Computed values

Crystal & Symmetry & System & Functional & Remark & Atomic volume [Å³/atom] & expt. \\
\hline
Ag4Tl4S6TeSe & P1 & +1.2% uniaxial strain along [001] & DFT (r2SCAN) & - & 27 & - \\
Ni3Te4 & R-3m & at a pressure of 15 GPa & PET-OMAD-S (machine-learned potential) & - & 17 & - \\
BrFPb & C2/m & - & r2SCAN+rVV10 & - & 27 & BrFPb (P4/nmm): volume = 22.10 Å³/atom (diffraction) \\
ZrVFe2Ir2Ga2 & P-4m2 & - & DFT (PBEsol) & - & 14 & - \\
TiMoCo8Al2 & P3m1 & - & DFT (PBEsol) & - & 12 & - \\
Cu4IrTa & F-43m & - & mBEEF & - & 12 & - \\
Al4As3GaP2 & I-4m2 & - & PBEsol+D3(BJ) & - & 22 & - \\
α-B & R-3m & +2.4% biaxial strain in the (11-20) plane & PET-OMAD-S (machine-learned potential) & - & 7 & unstrained B (R-3m): volume = 7.32 Å³/atom (diffraction) \\
HfTaZr & I4mm & - & DFT (r2SCAN) & - & 21 & - \\
Mg2O6PY & R3 & - & DFT (r2SCAN) & - & 10 & - \\
AsBInP & Pmn2_1 & - & DFT (r2SCAN) & - & 19 & - \\
SrFeRhAs2 & C2 & - & DFT (PBEsol) & doubtful: it relaxed to a cell whose proportions differ from the given one's by over 8% & 18 & - \\
Cl2F12KRb & R-3 & (11-20) in-plane biaxial strain of +1% & DFT (PBEsol) & - & 15 & - \\
Co4Rh5Zn & P4/mmm & uniaxial [100] strain of -1% & DFT (PBEsol) & - & 12 & - \\
CdPbSe4Sn2 & P2/m & - & PET-OMAD-S (machine-learned potential) & - & 26 & - \\
SbS & F-43m & - & DFT (LDA) & - & 30 & - \\